[PBEsol] hexagonal zinc telluride (space group P6_3mc), -1.6% biaxial strain in the (10-10) plane: effective mass of electrons = 0.12 m0; vs lab value: unstrained ZnTe (F-43m): electron mass = 0.12 m_e (average weighted mass)
[r²SCAN] Al1 As2 In2 P1 (space group Pm): photon energy at which the absorption coefficient reaches 10 μm⁻¹ = 2.323 eV, reflectivity R(λ = 589 nm) = 33.05 %, n at 589 nm = 3.680, absorption index k at 589 nm = 0.290, n at 193 nm = 1.375, absorption index k at 193 nm = 2.636
[PBEsol] intermetallic CrFe2Ni9 (space group P4/mmm) (remark: without LO-TO splitting): top zone-centre optical mode = 290 cm-1
[PBEsol+DMFT] NaLiBa2Nb4O12 (space group I4/mmm), at 9 GPa: maximum dynamically screened moment of a d shell in the paramagnetic state = 0.116 μB, largest instantaneous d-shell magnetic moment = 1.417 μB, quasiparticle mass renormalisation = 1.144
[PET-OMat-S (machine-learned potential)] intermetallic Mn2Fe3Pt3 (space group R-3m) (remark: not the ground state): bulk modulus = 152 GPa
[HSE06] copper niobium oxide (CuNbO3) (space group C2/m), +1.5% uniaxial strain along [001]: calculated energy gap = 2.27 eV; vs lab value: unstrained CuNbO3 (C2/m): band gap = 1.89 eV (powder, diffuse reflectance)
[PET-MAD-S 1.6 (machine-learned potential)] indium titanium fluoride (In2TiF6) (space group P-3m1), +2.4% uniaxial strain along [1-100]: volume per atom = 16.1 Å³/atom
[HSEsol] magnesium chromium fluoride (MgCrF5) (space group C2/c), on the lattice of MnCrF5: largest single-site spin moment (m_max) = 2.864 μB
[r²SCAN] barium strontium titanium oxide (Ba2SrTi3O9) (space group Amm2), -3% biaxial strain in the (010) plane: effective mass of electrons = 0.84 m0
[PBEsol] intermetallic MnAu9Cu2 (space group P4/mmm), at 10 GPa: total magnetic moment per atom = 0.36 μB/atom
[r²SCAN] intermetallic Pt3AgGa2 (space group P4/mmm): D(E) averaged from about 0.2 eV below to about 0.2 eV above EF = 0.337 states/eV per atom
[TASK] intermetallic Mn3CoNi4 (space group P4/mmm), -1.5% biaxial strain in the (001) plane: D(E) averaged from about 0.2 eV below to about 0.2 eV above EF = 0.506 states/eV per atom, electron spin polarization in an energy window around EF = -49.80 %, largest single-site spin moment (m_max) = 3.647 μB
[optB88-vdW] hafnium niobium tin sulfide (Hf2NbSnS8) (space group P2/m), +1% uniaxial strain along [001]: D(E) averaged from about 0.4 eV below to about 0.4 eV above EF = 0.279 states/eV per atom
[r²SCAN] ordered Hf0.4Zr0.4Ti0.2O2 (space group R3m): ΔHf = -3.64 eV/atom
[rev-vdW-DF2] W3MoSe6Te2 (space group Pmm2), +2.25% shear strain between [010] and [001] (remark: doubtful): hole conductivity effective mass (directional harmonic mean) = 0.628 m0
[r²SCAN] barium zirconium sulfide (Ba2Zr2S5) (space group P4/mmm): volume per atom = 25.9 Å³/atom
[PET-OMat-S (machine-learned potential)] intermetallic TiNb15 (space group Pm-3m): ΔHf = 0.01 eV/atom
[MACE-MPA-0 (machine-learned potential)] AgCd2GaO4 (space group Ama2): GH = 16.90 GPa, Young's modulus (Voigt–Reuss–Hill average) = 47.80 GPa, highest Γ-point phonon frequency of the simulation cell = 577.5 cm-1, ΔE relative to the I-42m configuration = 42.31 meV atom⁻¹, Poisson's ratio from the Hill-averaged bulk and shear moduli = 0.414, longitudinal wave velocity of the polycrystalline aggregate = 4.313 km/s
[PBEsol] Cu3 S3 Te1 V1 (space group R3m) (remark: doubtful): mean high-frequency relative permittivity = 8.790, orientationally averaged refractive index in the long-wavelength limit = 2.965
[PBEsol] BaRu3Cu2 (space group P6/mmm): volume per atom = 16.7 Å³/atom
[OFR2] Ta2Pt2Se5Te3 (space group P3m1): calculated energy gap = 0.00 eV
[MS0] intermetallic Hf5MoIr4 (space group P4/mmm): D(E) averaged from about 0.2 eV below to about 0.2 eV above EF = 0.591 states/eV per atom
[SCAN] Be1 Se2 Te4 Zn5 (space group P3m1): effective mass of electrons = 0.14 m0
[PBEsol] intermetallic TiTa2Mo (space group Fm-3m): bulk modulus = 201 GPa
[PBEsol+DMFT] intermetallic Zr2RuCo (space group R-3m) (remark: not the ground state): maximum dynamically screened moment of a d shell in the paramagnetic state = 0.684 μB, largest instantaneous d-shell magnetic moment = 1.538 μB, quasiparticle mass renormalisation = 1.911
[HSE06] In3GaAs2Sb2 (space group Amm2), +1% biaxial strain in the (010) plane: calculated energy gap = 0.00 eV
[PBEsol] intermetallic Ru5Pt4Mn (space group P4/mmm) (remark: not the ground state; doubtful): bulk modulus = 319 GPa
[HSE06] TiCr2AlC2 (chromium titanium aluminum carbide) (space group P6_3/mmc), at 10 GPa: calculated energy gap = 0.00 eV
[r²SCAN] S1 Sb1 Sc1 (space group P4/nmm): calculated energy gap = 0.00 eV
[LDA] Ba1 Bi1 Na1 O6 Ti1 (space group F-43m), +1% biaxial strain in the (001) plane: elastic strain energy = 2.585 meV atom⁻¹, mean biaxial stress (tension positive) = 3.412 GPa
[HSE06] lead cadmium telluride (PbCd4Te5) (space group R3m) (remark: doubtful: it includes the strain energy of another functional's geometry): ΔHf = -0.51 eV/atom
[HSE06] thallium iron chloride (TlFeCl6) (space group R-3): total magnetic moment per atom = 0.62 μB/atom